WSe2, two-dimensional (2D) nanosheet
functional: HSE06
calculated VBM–CBM gap: 2.22 eV

In4Sb3Bi (Pmm2), strained +1.5% in shear between [010] and [001]
functional: r2SCAN
calculated VBM–CBM gap: 0.00 eV

K2HgO2 (I4/mmm)
functional: HSE06@PBE
calculated VBM–CBM gap: 3.57 eV

CsKHfF6 (P3m1)
functional: HSE06@PBE
calculated VBM–CBM gap: 9.51 eV

ZrVO4 (Pmc2_1), ISPIN = 1
functional: HSE03
calculated VBM–CBM gap: 0.00 eV

Nb2O5 (P2/m)
functional: GW (G0W0 from PBEsol)
calculated VBM–CBM gap: 2.87 eV
observed: band gap = 3.1 eV (monoclinic, powder, diffuse reflectance spectroscopy)

Ga3P2As (P3m1)
functional: MS2
calculated VBM–CBM gap: 1.62 eV

Li5Cl4Br (Immm), +2.4% biaxial (010) strain at constant perpendicular cell length
functional: PBEsol
calculated VBM–CBM gap: 5.30 eV

HfZrW2Cr2 (Imm2), +0.8% strain applied along the [010] axis
functional: PBE
calculated VBM–CBM gap: 0.00 eV

GaInAsSb (P3m1), +1.5% biaxial strain in the (0001) plane
functional: PBEsol+D3(BJ)
calculated VBM–CBM gap: 0.00 eV

cubic BaZrO3, initialized in Pm-3m symmetry
functional: HSE06@PBE
calculated VBM–CBM gap: 5.05 eV
observed: band gap = 5.1 eV (powder, UV-vis diffuse reflectance)

V2SSe2Te (P3m1)
functional: PBE+D3(BJ)
calculated VBM–CBM gap: 0.00 eV

LaAlTa2S8 (Cm), under biaxial strain of -1% in the (001) plane
functional: HSE06@PBE
calculated VBM–CBM gap: 1.85 eV

Al2S3 (Cc), -1.5% biaxial strain in the (001) plane
functional: PBEsol
calculated VBM–CBM gap: 2.71 eV
observed: unstrained Al2S3 (P61): band gap = 4.1 eV

Ga3AlN4 (Pm), +2% biaxial (001) strain at constant perpendicular cell length
functional: HSE06@PBE
calculated VBM–CBM gap: 3.33 eV
observed: Al0.25Ga0.75N (alloy): optical gap = 4.2 eV (film, nanostructure, 10 K, approximate absorption edge, waveguide layer in GaN quantum dot heterostructure, photoluminescence excitation)

HfNbTiN3 (Imm2), on the lattice of HfZrTiN3
functional: PBEsol
calculated VBM–CBM gap: 0.00 eV

SnTe2 (Fd-3m)
functional: AM05
calculated VBM–CBM gap: 0.00 eV

MgBe2Zn3Se6 (P31m)
functional: HSE06
calculated VBM–CBM gap: 3.44 eV

La3ScO6 (R3)
functional: PBE
calculated VBM–CBM gap: 3.72 eV

SnC (R3m)
functional: HSE06+D3(BJ)
calculated VBM–CBM gap: 1.50 eV

SrPbZr2O6 (Pmm2)
functional: HSE06@PBE
calculated VBM–CBM gap: 4.85 eV

YSc2GaN4 (R3m)
functional: r2SCAN
calculated VBM–CBM gap: 0.89 eV

α-quartz SiO2 (P3_221), under 3 GPa pressure
functional: LDA
calculated VBM–CBM gap: 6.00 eV
observed: SiO2 (hexagonal, P3121) at ambient pressure: band gap = 8.9 eV (direct)

β-SnF2 (P2_12_12_1), -1% strain applied along the [100] axis
functional: rev-vdW-DF2
calculated VBM–CBM gap: 3.42 eV